Computed values

* TlBiTi₂O₆ (space group R3m): DD-r2SCANH with spin-orbit coupling calculated band gap 2.3 eV
* Nb₃O₇F(111) (space group Cm): DFT-r2SCAN surface energy 0.7 J/m2
* Ti₂InN(101̄7) (space group R3̄m): DFT-r2SCAN surface energy 1.5 J/m2
* YGa₂ (space group P6/mmm), spin-orbit: if heavy: DFT-r2SCAN phonon-limited resistivity at 300 K along the best direction 23.11 μΩ cm, ratio of the highest to the lowest resistivity by direction 2.00, phonon-limited resistivity at 77 K by Ziman's formula in r2SCAN, with any correction for spin-orbit coupling 5.55 μΩ cm, rise of the phonon-limited resistivity with temperature at 300 K in r2SCAN, with any correction for spin-orbit coupling 0.348 % per K, Drude lifetime of the electrons at 300 K in r2SCAN, with any correction for spin-orbit coupling 7.7 fs, plasma energy in r2SCAN, with any correction for spin-orbit coupling 4.78 eV
* Mg₂AlAsN₄ (space group I4̄): r2SCAN+rVV10 magnetic moment 0.0 μB/atom
* zinc molybdate (ZnMoO₄) (space group P1̄): DFT-HSE06 calculated band gap 5.1 eV [experiment: optical gap = 3.96 eV (roughly, as the cut-off of a 2 mm thickness, at an unstated temperature, by optical transmission, on a single crystal)]
* ThTeS(112̄0) (space group R3m): r2SCAN+rVV10 ionization potential 5.0 eV
* FeAlF₅ (space group Cmcm): r2SCAN+U largest atomic moment 3.42 μB, magnetisation 0.00 T, lead of parallel spins over the best other order -1 meV per magnetic atom
* titanium triselenide (TiSe₃) (space group P2₁/m): r2SCAN+rVV10 volume 22 Å³/atom
* SnSi2N2 (space group Cmc21), temperature: 300: DFT-r2SCAN lattice thermal conductivity along c at 300 K by the Boltzmann equation in r2SCAN 62.73 W/(m K)
* ThOs₄Sb₁₂(301) (space group Im3̄): DFT-r2SCAN (remark: may be polar) surface energy 1.2 J/m2
* V₂B (space group P4₂/mnm): r2SCAN, with independent particles film's extinction coefficient k at 365 nm 3.24, film's refractive index n at 365 nm 3.08
* Cs2GaSb2 (space group Pnma): AMSET (on r2SCAN's bands) mobility of electrons in the photodiode 18.5 cm²/(V s), mobility of holes in the photodiode 5.4 cm²/(V s)
* FeNi₂(311) (space group Cmmm): DFT-r2SCAN work function 5.0 eV
* Ba4Pt3Si16P4 (space group P-43n): r2SCAN+rVV10 formation energy -0.5 eV/atom
* Zr₅NbN₆ (space group C2/m), treated as non-magnetic: DFT-r2SCAN formation energy -1.8 eV/atom